DFT results

Sr2Ru4Si2AsP in Amm2, -2% uniaxial strain along [010] by DFT-r2SCAN => cell length a 5.923 Å, b-axis lattice constant 5.793 Å, length of lattice vector c 10.63 Å, D_calc 6.753 g/cc, mean nearest-neighbor separation 2.512 Å, d_min(P–first shell) 2.301 Å
orthorhombic cadmium hafnate (CdHfO3) in Cmcm by r²SCAN+D3(BJ) => average electronic part of the relative permittivity 4.711, polarization-averaged long-wavelength refractive index 2.170
Ga4PAs2Sb in Pmm2 by HISS+SOC => computed band gap 1.3 eV
hexagonal Al6ZrY in P-6m2 by PET-OMat-S (machine-learned potential) => elastic stiffness c44 68.60 GPa, Poisson's ratio νH in the Hill approximation 0.267, vL (polycrystal) 6.097 km s⁻¹, aggregate shear-wave velocity VS 3.440 km s⁻¹, elastic Debye temperature θD 431.5 K
NaIrS2 in P3m1 by GW (G0W0@r²SCAN) => computed band gap 1.9 eV
rhombohedral B2Ga2Al3P7 in R3m by PBEsol0 => computed band gap 2.4 eV
orthorhombic Ni4ZrHfB4 in Cmmm, +1.2% shear deformation between [001] and [010] by DFT-r2SCAN => lowest zone-centre optic mode frequency (negative when imaginary) 146.0 cm^-1
monoclinic Ga2In2SSe3 in Cm by r²SCAN+D3(BJ)-ATM+SOC => computed band gap 1.1 eV
CdSn3Se4 in P4/mmm by DFT (LDA) => density of states within about 0.2 eV of the Fermi energy 0.119 states/eV per atom
monoclinic Sn3Ge5 in Cm, +2% biaxial strain parallel to (001) by MACE-MPA-0 (machine-learned potential) => mean atomic volume 28 A^3/atom
orthorhombic Rh5IrW2 in Amm2 by optB88-vdW (remark: doubtful: it includes the strain energy of another functional's geometry) => excess enthalpy over a mechanical mixture of P63/mmc WIr3 and P63/mmc WRh3 -3.688 meV atom⁻¹
tetragonal Rh2LaAsP in I4mm by DFT-PBEsol (remark: without LO-TO splitting) => highest optical phonon frequency at Γ 324 cm^-1
tetragonal AlGa2ScN4 in P-42m, -0.8% biaxial strain parallel to (100) by DFT-r2SCAN => energy relative to the unstrained structure 1.079 meV atom⁻¹, mean biaxial stress (tension positive) -1.729 GPa
MgLa2Ag in Fm-3m by DFT-r2SCAN => formation energy -0.1 eV/atom
HgBeZnTe3 in P3m1 by DFT-PBEsol (remark: doubtful) => total (electronic + ionic) dielectric constant 14
orthorhombic Cs2H2FCl3 in Fmm2, uniaxial [100] strain of +1.2% by DFT-r2SCAN => energy relative to the unstrained structure 0.170 meV atom⁻¹, stress along the uniaxial loading direction (positive for tension) 0.162 GPa
C49 TiSi2 in Cmcm by DFT-r2SCAN => cell length a 3.529 Å, b-axis lattice constant 13.51 Å, length of lattice vector c 3.564 Å, D_calc 4.067 g/cc, mean nearest-neighbor separation 2.489 Å [measured: density = 3.85 g/cm³ (C49, X-ray); TiSi2 (Cmcm): a = 3.55, b = 13.49, c = 3.55 Å (film, X-ray diffraction, on the paper's own axes)]
SrNiRuGe2 in F222 by DFT-PBEsol => mean atomic volume 18 A^3/atom
tetragonal TlLi2PO4 in I-42m by DFT-PBEsol (remark: doubtful) => directional harmonic mean hole mass ⟨1/mh*⟩⁻¹ 0.888 m_0
monoclinic Pb2SrBr5Cl in Cm by DFT-r2SCAN (remark: without LO-TO splitting) => highest optical phonon frequency at Γ 185 cm^-1
cubic Cs3SeO4H in P-43m by DFT-r2SCAN => total (electronic + ionic) dielectric constant 7
tetragonal In5LiCa in P4/mmm by DFT-PBEsol => mean atomic volume 24 A^3/atom
orthorhombic SnTi2PbO6 in Amm2, +1.2% biaxial strain parallel to (001) by DFT (LDA) (remark: doubtful: it relaxed to a cell whose proportions differ from the given one's by over 8%) => mean atomic volume 12 A^3/atom
monoclinic PtCaAs2O8 in C2/m by DFT-HSE06 => computed smallest direct gap 3.514 eV
tetragonal Al3IrLa in I4mm, at the lattice parameters of LaIrGa3 by N12 => computed band gap 0.0 eV
cubic gallium antimonide, +2.4% (111) biaxial strain, out-of-plane dimension fixed by DFT-r2SCAN (remark: doubtful: the gap is so narrow that the bands may be crossed or inverted) => computed band gap 0.1 eV [measured: unstrained GaSb (ZnS type, F-43m): band gap = 0.7 eV (298 K)]
rhombohedral strontium zinc oxide (SrZnO2) in R-3m, under 12 GPa pressure by PBEsol+D3(BJ)+U (remark: without LO-TO splitting) => highest optical phonon frequency at Γ 845 cm^-1
MnAsS4 in C2/m by DFT-HSE06 => density of states within about 0.2 eV of the Fermi energy 0.138 states/eV per atom, electron spin polarization in an energy window around EF -20.71 %, maximum site-projected spin moment 3.172 Bohr magnetons
orthorhombic In5As4P in Imm2 by HSEsol => average electron effective mass 0.03 m_0
monoclinic Sn2Mg2P3As in C2, +1.5% biaxial strain parallel to (001) by DFT-PBEsol => lowest zone-centre optic mode frequency (negative when imaginary) 74.17 cm^-1
tetragonal Ta2Ti2N3 in I4/mmm by PET-OMat-S (machine-learned potential) => bulk elastic modulus 277 GPa
Heusler Co2MnGa in Fm-3m, -1% biaxial strain in the (111) plane by vdW-DF-cx => density of states within about 0.2 eV of the Fermi energy 0.564 states/eV per atom, average Fermi velocity 1.859 10⁵ m/s, electron spin polarization in an energy window around EF 75.92 %, maximum site-projected spin moment 2.666 Bohr magnetons [measured: unstrained Co2MnGa (L21, Fm-3m): ordered moment = 3 μB (for Mn)]